First-principles data

crystal, symmetry, case, measured, theory, calculated electronic band gap [eV]
monoclinic Cd₂HgMgTe₄, "Pm, no. 6", -, -, vdW-DF2, 0.52
RbMgRhCl6, P312, -, -, evGW0@PBEsol, 4.44
RbYSnBr6, P312, on the lattice of RbScSnBr6, -, DFT (r2SCAN), 3.82
MgZn2O3, P3m1, at 20 GPa, "MgZn2O3 (alloy, P63mc): band gap 3.99 eV (film, optical transmission)", WC, 1.41
Na2LaBiTe3S, Pm, -, -, DFT (LDA), 1.42
orthorhombic chromium disilicide (CrSi₂), "Fddd, no. 70", -, "CrSi2 (C40 hexagonal, P6222): band gap 0.35 eV (indirect)", revM06, 2.09
hexagonal Ag₃Zn, "P6₃/mmc, no. 194", -, -, optPBE-vdW, 0.00
CaCuAl, P-6m2, -, -, AM05, 0.00
monoclinic Ca₆S₅Se, "C2/m, no. 12", "uniaxially strained by -3% along [100], zero transverse strain", -, GW (G0W0@PBEsol), 3.72
orthorhombic ordered Mg₀.₇₅Zn₀.₂₅O, "Pmmm, no. 47", "uniaxially strained by -3% along [010], zero transverse strain", -, DFT (r2SCAN), 3.87
rhombohedral Ag₂InSb₂Sn, "R3m, no. 160", uniaxial strain ∥ [0001]: -2.25%, -, HSEsol, 0.00
monoclinic CIn₃N₃Si, "Pm, no. 6", constrained to the Ga₃SiCN₃ lattice, -, DFT (r2SCAN), 2.16